When a neutral S-on-Hf antisite in HfSnS4 (space group P-3m1) (24-atom cell) is calculated with rev-vdW-DF2, the mean outward relaxation of the nearest neighbours around the defect is -0.034 Å and the greatest distance moved by any host atom is 0.216 Å. We ran PBEsol on rhombohedral Na4O12IBr3 (space group R3, #146) and found that its hole conductivity effective mass (directional harmonic mean) is 4.221 m₀ and its enthalpy of mixing ΔH_mix from the P213 end members NaO3Br and NaO3I is 4.154 meV/atom. When a neutral Sb-on-Y antisite (Sb_Y) in half-Heusler YPtSb (24-site supercell, all Δμ = 0 relative to the elemental phases) is calculated with PBEsol, the formation energy E_f is 3.30 eV. When a 2D sheet of trigonal ZrTiBr2 (space group P3m1, #156) (number of layers: 1) is calculated with LDA, the N(E) within ~0.2 eV of E_F is 0.603 states/eV per atom. We ran PBE+D3(BJ) on NbWSe4 (space group Pmmn) and found that its a-axis lattice constant is 3.348 Å, its length of lattice vector b is 12.60 Å and its c is 5.795 Å. We ran MACE-MPA-0 (machine-learned potential) on SnPb2GeSi8 (space group Cm) and found that its Voigt–Reuss–Hill shear modulus is 27.07 GPa, its Young's modulus (Voigt–Reuss–Hill average) is 71.33 GPa, its Γ-point frequency of the computational cell's topmost phonon branch is 406.6 1/cm and its enthalpy of mixing ΔH_mix from the Cm end members Sn3GeSi8 and Pb3GeSi8 is 0.681 meV/atom. We ran PBE on an Ag substitutional on Zn (Ag_Zn) in trigonal MgZnO2 (space group P3m1, #156) (substituted fraction x = 1/9) and found that its net spin magnetisation per cell is 0.998 μB and its highest spin magnetic moment among all atomic sites is 0.274 μB. When a neutral N interstitial (N_i) in tetragonal HfZrTi2N4 (space group I-4m2, #119) (32-site supercell, all Δμ = 0 relative to the elemental phases) is calculated with PBEsol, the formation energy E_f is 2.80 eV. We ran HSE06 on Te-I and found that its calculated widest gap in the density of states around E_F is 0.370 eV and its calculated energy gap between occupied and unoccupied states is 0.370 eV. As measured, Te (P3121) has a band gap of 0.32 eV (298 K). When a Cu substitutional on Mg (Cu_Mg) (site 1 of 2) in monoclinic MgZn2O3 (space group Cm, #8) (substituted fraction x = 1/6) is calculated with PBEsol, the energy of substitution is 5.10 eV. When rhombohedral ScNbC2 (space group R-3m, #166) is calculated with PBE, the a-axis lattice constant is 3.202 Å, the c is 15.92 Å, the ρ is 5.705 g/cm^3, the mean NN distance is 2.255 Å and the shortest nearest-neighbor distance is 2.233 Å. We ran rVV10 on the (110) surface of chalcopyrite CuInSe2 (space group I-42d) (8.2 Å film) and found that its ionization energy is 5.12 eV. Experiment gives CuInSe2 (I-42d) an ionisation energy of 5.65 eV (single crystal, (011) face, photoelectron spectroscopy).